zinc indium tantalum oxide Zn₂InTaO₆ (space group No. 146) / DFT-HSE06 / computed bandgap 4.64 eV
MoSi2-type Au₂Al(211) surface / DFT-PBEsol / E_vac − E_F 4.69 eV
BiAs3O9 (space group Cc), (001) surface / DFT-r2SCAN (remark: may be polar) / specific surface energy 0.68 J/m2
silver zinc fluoride Ag₃Zn₄F₁₂ (space group No. 204) / DFT-r2SCAN / ρ 5.52 g/cc / formation energy with respect to competing phases 21 meV/atom / cohesive energy per atom 3.39 eV/atom / density of states at the Fermi energy 0.77 per eV per atom
hafnium nickel antimonide HfNiSb (space group No. 194), spin-restricted / DFT-r2SCAN / atomic volume 18.5 Å^3/atom
Ba4GeO6 (space group R-3c) / r2SCAN, with faces that a learned potential relaxed and DFT didn't / formation energy of a 5 nm nanoparticle from MLIP-relaxed slabs (no DFT relaxation) -2.507 eV/atom
calcium scandium indium sulfide Ca₃Sc₈In₃S₁₆ (space group No. 166) / DFT-r2SCAN / modulus of rigidity (G) 31 GPa / Young's modulus E 78 GPa
SnGe3S6 (space group P21) / DFT-r2SCAN / ρ 3.33 g/cc / formation energy with respect to competing phases 16 meV/atom / cohesive energy per atom 3.65 eV/atom
copper titanium oxide Cu₂Ti₅O₁₁ (space group No. 2), (101) face, on: cation / DFT-r2SCAN / adsorption energy E_ads of CO on a surface metal or metalloid cation -1.33 eV / adsorption energy E_ads of H₂O on a surface metal or metalloid cation -0.99 eV / CO adsorption energy minus H₂O adsorption energy on a metal/metalloid cation -0.33 eV
CaRh2O4 (space group Cmcm), (130) surface / DFT-r2SCAN / molecular CH₄ adsorption energy (DFT, r2SCAN) -0.27 eV
Cs4KAu3Cl2 (space group P4mm) / r2SCAN+rVV10 / atomic volume 34.1 Å^3/atom
chromium niobate (CrNbO₄) (space group No. 109) / DFT-HSE06 / computed bandgap 3.63 eV [observed: CrNbO4 (alloy, P42/mnm): band gap = 2.39 eV (UV-vis diffuse reflectance)]
aluminum tantalum tungsten nitride Al₃TaW₃N₈ (space group No. 194) / DFT-r2SCAN / ρ 10.68 g/cc / formation energy with respect to competing phases 113 meV/atom / cohesive energy per atom 6.39 eV/atom
intermetallic Ni₆IrCu(101̄0) surface (space group No. 187) / DFT-r2SCAN / specific surface energy 2.13 J/m2
FeSn₂(CN)₆ (space group No. 147) / r2SCAN+rVV10 / E_f 0.21 eV/atom
cobalt nickel silicide Co₃NiSi₁₀ (space group No. 164) / DFT-r2SCAN / ρ 4.55 g/cc / formation energy with respect to competing phases 50 meV/atom / cohesive energy per atom 4.99 eV/atom / density of states at the Fermi energy 0.27 per eV per atom
TaSiAs (space group No. 62) / DFT-r2SCAN / ρ 9.76 g/cc / formation energy with respect to competing phases 79 meV/atom / cohesive energy per atom 5.63 eV/atom / density of states at the Fermi energy 0.14 per eV per atom
post-perovskite calcium iridate / DFT-r2SCAN / atomic volume 11.3 Å^3/atom [observed: volume = 11.31 Å³/atom (205 K, diffraction)]
TiWCS₂ (space group No. 156) / r2SCAN+rVV10 / interlayer slip barrier per unit area 2.30 meV/Å² / sliding energy barrier (higher value if there are two interlayer gaps) 2.30 meV/Å²
rubidium tungsten oxide RbW₂O₆ (space group No. 51), (001) face / DFT-r2SCAN / E_vac − E_F 3.93 eV
LiPbCu15Zn7Sn8S32 (space group P1) / r2SCANh / computed bandgap 1.17 eV
InHf2S4 (space group P2/m) / r2SCAN+rVV10 / magnetic moment 0.00 μB/atom
B2SO6 (space group P21/c) / r2SCAN+rVV10 / E_f -1.99 eV/atom
Rb₂LiAgTeS (space group No. 10) / HSE06+D3 / atomic volume 26.5 Å^3/atom
Th₂N₂Te (space group No. 137) / DFT-HSE06 / computed direct band gap 2.89 eV
MnP2O7 (space group P-1) / r2SCAN+U / ρ 3.22 g/cc / formation energy with respect to competing phases -22 meV/atom
thallium indium chloride TlInCl₂ (space group No. 38) / DFT-HSE06 / computed bandgap 2.05 eV
LaLu3Pa4O16 (space group P-4m2) / DFT-HSE06 / atomic volume 12.8 Å^3/atom
Pd9Te8 (space group Fm-3m) / DFT-r2SCAN / magnetic moment 0.00 μB/atom
AcThB₄C₂(112̄6) surface (space group No. 166) / DFT-r2SCAN / specific surface energy 1.43 J/m2
CaHgO2 (space group R-3m) / HSEsol / atomic volume 16.8 Å^3/atom
intermetallic TiAu₁₂(111) surface (space group No. 204) / DFT-r2SCAN / specific surface energy 1.00 J/m2